Calculated properties

Within HSE06, GeLi6Te (I4_1/amd) is found to have a calculated energy gap of 0.8 eV.

Within r²SCAN, the (11-1) surface of Cu3O4 (P-1) is found to have a surface energy per unit area of 0.6 J/m^2.

ordered Mg0.8Cd0.2O (C2/m) was studied in HISS, where its calculated bandgap energy Eg from HISS equals 5.50 eV and its calculated smallest vertical gap relative to the band gap Eg, both from HISS equals 0.51 eV.

Within HSE06, MgBeSe2 (I-42d) is found to have a magnetic moment of 0.0 μB per atom.

Within r2SCAN+rVV10, RhO2 (rhodium(IV) oxide) (Pnma) is found to have a theoretical density of 6.84 g/cm3, an atomisation energy per atom of 4.75 eV/atom and a Fermi-level density of states of 0.157 per eV per atom. In the lab, RhO2 (P42/mnm) shows a density of 7.2 g/cm³.

Within r²SCAN, a (01-12)-oriented Ba2BiO6Y surface (R-3) is found to have a surface energy per unit area of 1.0 J/m^2.

Li2GeSe3 (Cmc21) was studied in r2SCAN+rVV10, without spin-orbit coupling, over all directions, where its electron effective mass m* equals 0.70 m0.

Within r²SCAN, a (241)-oriented N8Nd4SmTa2Tb surface (C2/m) (remark: on (241)) is found to have a DFT-r2SCAN reaction barrier for NH3 dissociation starting from the free molecule and clean surface of 0.00 eV.

Cd12GeHg5S12Se6 (P1) was studied in r2SCAN+rVV10, where its volume per atom equals 26 Å^3/atom.

Al2NiPd2Si (P2_12_12_1) was studied in r²SCAN, where its magnetic moment equals 0.0 μB per atom.

O6PdRuTi (Cmmm) was studied in r²SCAN, where its magnetic moment equals 0.0 μB per atom.

Within r²SCAN, Pb4Ho3ScO14 (R-3m) is found to have a heat of formation of -2.3 eV/atom.

CaZr3C2N2 (R-3m) was studied in r²SCAN, where its modulus of elasticity in shear equals 151 GPa and its elastic modulus equals 361 GPa.

Within the study of doping limits (r2SCAN+rVV10, against HSE06's band edges), AsO5P (C2/c) is found to have a p-type Fermi level limit above Ev of 1.23 eV and an n-type doping limit below the CBM of -0.70 eV.

Within vdW-DF3-opt2, KSr(NH)(NH2) (P21/m) is found to have a magnetic moment of 0.0 μB per atom.

Within r2SCAN, against HSE06's band edges, the Cl_i defect in cubic scandium sesquioxide (Ia-3) is found to have a donor level below the CBM of 3.88 eV, a depth of the defect's deepest level from the nearer band edge of 1.81 eV and an acceptor transition level relative to the valence band maximum of 1.81 eV.

Within r²SCAN, O7Sr5Tl4 (P2_1/m) is found to have a volume per atom of 20 Å^3/atom.

Ta2CdC (P-3m1) was studied in r²SCAN, where its modulus of elasticity in shear equals 95 GPa and its elastic modulus equals 241 GPa.

Within r2SCAN+rVV10, HgI3Li (I-4) is found to have a bulk modulus B of 15 GPa.

In2W3O12 (indium(III) tungstate) (P2_13) was studied in r²SCAN, where its volume per atom equals 20 Å^3/atom. Experiment gives In2W3O12 (Pbcn) a volume of 18.38 Å³/atom (diffraction).

AsGa4In3O13 (R-3) was studied in r2SCAN+rVV10, where its heat of formation equals -1.9 eV/atom.

Within r2SCAN+rVV10, Br2Rb2Sb11Se4V40 (Imm2) (remark: the magnetic order is undecided) is found to have a magnetic moment of 0.0 μB per atom.

a (001)-oriented C4Hf4NTa surface (I4/m) was studied in r²SCAN (remark: on (001), nearest to C and Hf), where its r2SCAN energy of CH4 fragments coadsorbed on neighboring sites equals 0.67 eV.

Within r²SCAN, F4RbSc (Ima2) is found to have a volume per atom of 18 Å^3/atom.